DFT results

* antifluorite K₂O(1 1 0) slab (space group Fm-3m, cubic), 6.7-Å-thick slab: r²SCAN CBM depth below vacuum 1.3 eV
* InGa₂AlO₆ (space group Cm, monoclinic), neutral V(O) (next to 1 Al and 2 Ga), pure-element reservoirs, 30-atom supercell: GGA-PBEsol defect formation enthalpy ΔHf 5.2 eV
* tetragonal PdO (space group P4₂/mmc, tetragonal): DFT-LDA average volume per atom 12 Å^3/atom [experiment: volume 12.23 Å³/atom (diffraction)]
* LiYCu₄ (space group F-43m, cubic), Cd(Cu), substituted fraction x = 1/16: vdW-DF (remark: doubtful: it includes the strain energy of another functional's geometry) ΔE_sub 0.4 eV
* Sc₂InN₃ (space group P2₁/m, monoclinic), neutral V(N) (next to 1 In and 5 Sc), pure-element reservoirs, 24-atom supercell: SevenNet-l3i5 (machine-learned potential) defect formation enthalpy ΔHf 3.2 eV
* WSiC₂(11-20) slab (space group P3m1, trigonal), 4.6-Å-thick slab: r²SCAN (remark: doubtful: it includes the strain energy of another functional's geometry) E_surf 2.1 J/m^2
* CdHgZnTe₃ (space group Imm2, orthorhombic): Stillinger-Weber (force field) (remark: without LO-TO splitting) highest-frequency Γ mode without LO–TO splitting 258 1/cm
* GeSb₂Se₂Te₂, 2D sheet: HSE06@PBE (remark: doubtful) valence band maximum below the vacuum level 4.9 eV